Computed values

At the PBEsol level, intermetallic WMoNi₂ (Pm, no. 6) shows a ρ(300 K) of 20.4 μΩ-cm. According to HSE12s, TaTiMo10 (P-1) has an average volume per atom of 15.5 Å^3/atom. At the LDA level, lithium strontium iridium hydride (LiSrIrH₆) (F4̄3m, no. 216) (remark: without LO-TO splitting) shows a maximum zone-center phonon frequency (no LO-TO splitting) of 2069 cm^-1. At the B3PW91 level, B₂Al₄Sb₅As (P3m1, no. 156) shows a computed band gap of 0.91 eV. According to PBEsol, TaNbCu3Al3 (P4mm) (-1.5% biaxial strain in the (001) plane) has an average volume per atom of 14.3 Å^3/atom. According to HSE06, ZnWO4 (P2/c) (+2.4% uniaxial strain along [001], other dimensions held) has a computed min. direct gap of 4.412 eV. At the r2SCAN level, PtAuSn4 (P4/mmm) shows an average volume per atom of 24.0 Å^3/atom. At the PET-MAD-S 1.6 (machine-learned potential) level, rubidium mercury fluoride (Rb₂HgF₆) (Fm3̄m, no. 225) (remark: without LO-TO splitting) shows a maximum zone-center phonon frequency (no LO-TO splitting) of 463 cm^-1. According to DD-RSH-CAM, Sc₂SiGeSe₆ (R3, no. 146) has a computed min. direct gap of 2.331 eV. At the HSE06 level, molybdenum nitride (MoN) (P6₃/mmc, no. 194) (at 1.5 GPa) shows a computed band gap of 0.00 eV. Experimentally, MoN (P63mc) at ambient pressure has a band gap of 0 eV (a metal, no gap). According to PBEsol, LiSnNO (R3m) (remark: without LO-TO splitting) has a maximum zone-center phonon frequency (no LO-TO splitting) of 648 cm^-1. According to r2SCAN, rubidium zinc phosphide (RbZnP) (P6₃/mmc, no. 194) has a lattice thermal conductivity (κxx + κyy + κzz)/3 at 300 K of 4.574 W/m-K, a κL perpendicular to c at 300 K of 5.887 W/m-K, a phonon thermal conductivity along the c-axis at 300 K of 1.948 W/m-K and an average lattice thermal conductivity of the isotopically pure crystal at 300 K of 4.800 W/m-K.